{"formula": "spinel CoCr2O4", "xc": "r²SCAN+D3", "remark": "D3 may have made this false", "spin moment of Co [μB]": 2.38, "spin moment of Cr [μB]": 2.41}
{"formula": "Ni4B3", "sg": "Pnma", "observed": "volume = 8.36 Å³/atom (diffraction)", "xc": "HSE06", "volume [Å³ per atom]": 8.2}
{"formula": "spinel Ge3N4", "xc": "revPBE+D3", "elastic constant C33 [GPa]": 370, "elastic constant C44 [GPa]": 223, "elastic constant C66 [GPa]": 223}
{"formula": "Cr7C3", "sg": "Pnma", "observed": "a = 4.526, b = 7.01, c = 12.142 Å (diffraction, on the paper's own axes)", "xc": "rev-vdW-DF2", "lattice constant a [Å]": 4.479, "lattice constant b [Å]": 6.881, "lattice constant c [Å]": 12.012}
{"formula": "pyrite-type MnTe2", "sg": "No. 205", "xc": "rVV10", "net magnetic moment [μB per atom]": 1.06}
{"formula": "GdVO4", "sg": "No. 141", "observed": "volume = 13.86 Å³/atom (293 K, diffraction)", "xc": "PBE+D3", "volume [Å³ per atom]": 13.8}
{"formula": "Cr3C2", "sg": "Pnma", "observed": "formation enthalpy = -21.01 kcal/mol (orthorhombic)", "xc": "PBE", "formation energy [eV per atom]": -0.12}
{"formula": "cubic SiP2O7", "sg": "No. 205", "observed": "SiP2O7 (P21/c): volume = 10.88 Å³/atom (diffraction)", "xc": "revTPSS", "volume [Å³ per atom]": 11.5}
{"formula": "SbF3", "sg": "No. 40", "xc": "PBEsol", "calculated least direct gap [eV]": 4.72}
{"formula": "β-Mo2N", "observed": "Mo2N (fcc, Fm-3m): Young's modulus = 401 GPa (film, nanoindentation)", "xc": "LDA", "isotropic shear modulus [GPa]": 117, "isotropic Young's modulus [GPa]": 314, "isotropic Poisson's ratio": 0.344, "elastic constant C11 [GPa]": 628, "elastic constant C12 [GPa]": 172, "elastic constant C13 [GPa]": 250}
{"formula": "WTe2", "sg": "No. 31", "observed": "WTe2 (1T' monolayer, Pmn21): band gap = 0.06 eV (monolayer, film, doped, ARPES)", "xc": "r²SCAN+D3", "calculated band gap [eV]": 0.00}
{"formula": "KPb2Cl5", "sg": "No. 14", "xc": "vdW-DF-cx", "remark": "it relaxed far from the starting structure", "formation energy [eV per atom]": -1.53}